Calculated properties

Calculations on Mo<sub>3</sub>VTe<sub>8</sub> in P-6m2 (+1.5% biaxial strain in the (0001) plane) with rev-vdW-DF2 yield an a-axis lattice constant of 3.599 angstrom, a c-axis length of 27.51 angstrom, a crystallographic density D<sub>x</sub> of 7.317 g/cm^3, a mean nearest-neighbour (NN) spacing of 2.733 angstrom, a minimum first-shell coordination distance d<sub>min</sub> of Mo of 2.742 angstrom and a d<sub>max</sub> from Mo to its first coordination shell of 2.744 angstrom.
With DFT-PBEsol, we obtain for RuWO<sub>5</sub> in P4/mmm a net magnetization of 0.18 μB per atom.
With DFT-PBE, we obtain for CrB-type zirconium monosilicide (-1.5% biaxial strain in the (010) plane) a volume of 17.3 A^3/atom. Experimentally, unstrained ZrSi (Cmcm) has a volume of 17.49 Å³/atom (diffraction).
With MACE-MPA-0 (machine-learned potential), we obtain for T1-pentamolybdenum trisilicide (+1% biaxial strain in the (001) plane) an E<sub>strain</sub> of 4.775 meV/atom and an avg. in-plane stress (+ = tension) of 5.244 GPa.
Calculations on HgMg5Te6 in Cm with DFT-r2SCAN yield an average nearest-neighbor distance at the 4-coordinate Mg site of 2.796 angstrom.
Calculations on Ba3Ti2SnO9 in Cm with mBJ (remark: doubtful) yield an electron band mass of 1.98 m_0.
With DFT-PBEsol, we obtain for TaTi<sub>4</sub>C<sub>5</sub> in R-3m (-1.5% biaxial strain in the (0001) plane) an a-axis lattice constant of 3.020 angstrom, a c-axis length of 37.70 angstrom, a crystallographic density D<sub>x</sub> of 7.235 g/cm^3, a mean nearest-neighbour (NN) spacing of 2.142 angstrom, a minimum first-shell coordination distance d<sub>min</sub> of C of 2.129 angstrom and a d<sub>max</sub> from C to its first coordination shell of 2.177 angstrom.
Calculations on Ge<sub>5</sub>Si in Imm2 (-3% uniaxial strain along [100]) with GFN1-xTB (tight binding) yield an E<sub>strain</sub> of 7.116 meV/atom and a σ<sub>uniaxial</sub> (tensile > 0) of -3.206 GPa.